compound	symmetry	case	lab value	functional	formation energy per atom [eV/atom]
CdLi3	Pm-3m, No. 221	-	-	r2SCAN meta-GGA	-0.2
NaSbO3	Fd-3m, No. 227	-	-	r2SCAN meta-GGA	-1.7
Be2MnB2	Immm, No. 71	-	-	r2SCAN meta-GGA	0.0
KNbO3	P4mm	-	KNbO3 (orthorhombic perovskite, Amm2): formation enthalpy -1336 kJ/mol (powder, 298 K, oxide melt solution calorimetry with thermochemical cycle)	r2SCAN meta-GGA	-2.8
Fe3Mo2Cl12	P1	-	-	r2SCAN+U+rVV10	-1.2
HgBO2	C2/c, No. 15	-	-	r2SCAN+rVV10	-1.7
NiTcTi2	Fm-3m, No. 225	-	-	r2SCAN meta-GGA	-0.5
Zr6BaS8	R-3, No. 148	-	-	DFT (PBE)	-1.5
PbTh	Pnma, No. 62	-	-	r2SCAN meta-GGA	-0.4
Mn2F5	C2/c	-	-	r2SCAN meta-GGA	-2.9
AlTl2F5	P4/mbm, No. 127	-	-	r2SCAN meta-GGA	-2.9
Ni4As3P5	R3, No. 146	-	-	r2SCAN meta-GGA	-0.3
Au2Pd3Ni2O8	P-1, No. 2	-	-	r2SCAN+U	-0.6
FeAlMoO4	Imma	-	-	r2SCAN+U	-2.3
SnPbMgSr3	Pmc21, No. 26	-	-	HSE06 hybrid DFT	-0.6
V2RaH6	Fd-3m, No. 227	-	-	r2SCAN meta-GGA	-0.4
ZrGaS3	P3m1, No. 156	-	-	r2SCAN+rVV10	-1.4
GaBiO3	Cm, No. 8	-	-	r2SCAN+rVV10	-1.7
Ba4NI2Cl3	C2, No. 5	-	-	r2SCAN meta-GGA	-2.1
TaCs3S4	Cmc21, No. 36	-	-	DFT (PBE)	-1.3
Ni3CuO4	C2/m, No. 12	-	-	r2SCAN+U	-1.1
CdGeO3	R32, No. 155	-	-	r2SCAN meta-GGA	-1.4
KBaCoF6	F-43m	-	-	r2SCAN+U	-3.1
9R-SiC	R3m	-	SiC (3C, F-43m): formation enthalpy -62.7 kJ/mol (298 K)	DFT (PBE)	-0.2
SnBaSiS4	P21, No. 4	-	-	r2SCAN+rVV10	-1.3
CdNa2O2	P21/c, No. 14	-	-	r2SCAN meta-GGA	-1.3
V8Ir	R-3	no spin	-	r2SCAN meta-GGA	-0.3
GdNaSiSe4	Pnma, No. 62	-	-	r2SCAN meta-GGA	-1.3
InLa2Ca2I5	C2/m, No. 12	-	-	optB86b-vdW	-1.3
Ni3CeTe6	R-3, No. 148	-	-	r2SCAN meta-GGA	-0.5
VHgKO4	Cmcm, No. 63	-	-	r2SCAN meta-GGA	-1.9
KC8Br	Cmmm, No. 65	-	-	r2SCAN+rVV10	-0.3